DFT results

r²SCAN+rVV10 gives W₃PtS₂Se₆ in No. 156 a DOS near EF (about ±0.4 eV) of 0.218 states/eV per atom.

DFT-LDA gives purple plague (AuAl₂) (on the lattice of AuGa2) a C44 of 52.94 GPa, a Poisson's ratio (Voigt–Reuss–Hill average) of 0.315, a longitudinal wave speed cL in a polycrystal of 4.590 km/s, a transverse acoustic velocity vT in polycrystalline form of 2.385 km/s and a Debye temperature from elastic wave velocities of 300.8 K. In the lab, unstrained AuAl2 (Fm-3m) shows a Debye temperature of 192 K (from 197Au recoil-free fraction, Mössbauer recoil-free fraction).

revTPSS gives WSO6 in P4mm a formation enthalpy of -1.15 eV/atom.

PET-OMAD-S (machine-learned potential) gives CaB₆ in No. 221 a lowest optical-branch frequency at the BZ center (negative for an imaginary mode) of 113.0 cm⁻¹.

DFT (PBEsol) predicts that Ga₂NP in No. 156 (at 10 GPa) has a volumetric change of -7.363 %.

DFT (PBEsol) gives BaSnHfTiO₆ in No. 216 an electron effective mass of 0.67 m_e.

MACE-MPA-0 (machine-learned potential) predicts that Cd₇Sn in No. 123 (+1.5% shear strain between [001] and [100]) has an energy difference ΔE with respect to the unstrained lattice of -0.043 meV atom⁻¹ and a shear stress component of -0.038 GPa.

CHGNet 0.3.0 (machine-learned potential) predicts that zinc-blende InSb (+0.5% uniaxial strain along [001]) has an energy difference ΔE with respect to the unstrained lattice of -0.003 meV atom⁻¹ and a uniaxial tensile stress (negative in compression) of -0.006 GPa.

PET-OMAD-S (machine-learned potential) predicts that Ga₅Al₃N₃As₅ in No. 156 has a formation enthalpy of -0.26 eV/atom.

DFT-LDA gives InI in No. 221 a Voigt–Reuss–Hill shear modulus of 9.85 GPa, an E_Hill of 26.39 GPa, a C11 of 41.48 GPa, a C12 of 20.53 GPa and a C44 of 9.45 GPa.

DFT (PBEsol) gives anatase TiO₂ (+4.5% shear strain between [110] and [001]) an energy difference ΔE with respect to the unstrained lattice of 3.340 meV atom⁻¹ and a shear stress component of 2.103 GPa.

rev-vdW-DF2 predicts that ordered GeS₀.₅Se₀.₂₅Te₀.₂₅ in No. 6 (-2% biaxial strain in the (001) plane) has a largest Te–ligand distance in the first coordination shell of 3.213 Å and an εzz (z normal to the (001) plane) of 0.236 %.

DFT-LDA gives 2H-WSe₂ (+4.5% shear strain between [1-100] and [0001]) a hole conductivity effective mass (directional harmonic mean) of 0.836 m_e. As measured, WSe2 (monolayer, P63/mmc) has a hole mass of 0.45 m_e (monolayer, temperature dependence of Shubnikov-de Haas oscillation amplitude).

DFT (PBE) predicts that In₃Cu₅O₄ in No. 5 has a formation enthalpy of -0.43 eV/atom.

PBEsol0 gives ordered MgGe₀.₅Si₀.₅O₃ in No. 146 a computed bandgap energy of 6.96 eV.

PBEsol+U predicts that wurtzite LiCl has an average volume per atom of 20.2 Å3/atom. In experiments on LiCl (Fm-3m), the volume is 17.00 Å³/atom (diffraction).

DFT (PBE) gives PdAuSn8 in C222 (+1.5% biaxial strain in the (100) plane) (remark: doubtful) a DOS near EF (about ±0.2 eV) of 0.455 states/eV per atom and an energy difference ΔE with respect to the unstrained lattice of 2.157 meV atom⁻¹.

PET-MAD-S 1.6 (machine-learned potential) gives Ta2Nb3C2N3 in Amm2 a Voigt–Reuss–Hill shear modulus of 179.2 GPa, an E_Hill of 436.8 GPa, a Poisson's ratio (Voigt–Reuss–Hill average) of 0.219, a longitudinal wave speed cL in a polycrystal of 6.871 km/s, a transverse acoustic velocity vT in polycrystalline form of 4.123 km/s and a Debye temperature from elastic wave velocities of 608.2 K.

DFT (PBE) predicts that GeSi₁₁ in No. 115 has an average volume per atom of 20.7 Å3/atom.

DFT (PBEsol) gives zinc-blende HgSe a bulk modulus K of 51 GPa. Experiment gives it a bulk modulus of 51.7 GPa (zincblende).

GFN1-xTB (tight binding) predicts that In₃P₂As in No. 8 (Cm order with 39% unlike pairs) has an average volume per atom of 27.1 Å3/atom.

DFT-LDA gives Pb₃SeTe₂ in No. 164 a C33 of 73.64 GPa, a C44 of 50.41 GPa, a Poisson's ratio (Voigt–Reuss–Hill average) of 0.260, a longitudinal wave speed cL in a polycrystal of 3.314 km/s, a transverse acoustic velocity vT in polycrystalline form of 1.888 km/s and a Debye temperature from elastic wave velocities of 198.3 K.

DFT (PBE) predicts that Zr₂Nb₂MoC₅ in No. 166 has an a of 3.221 Å, a lattice parameter c of 39.21 Å, a mass per unit volume of 7.411 g cm⁻³, a mean distance to the closest neighbouring atom of 2.259 Å, a minimum first-shell coordination distance d_min of C of 2.222 Å and a largest C–ligand distance in the first coordination shell of 2.340 Å.

DFT (PBE) predicts that Ca₂CuBiO₄ in No. 123 (remark: without LO-TO splitting) has an ω_max(Γ) of 512 cm⁻¹.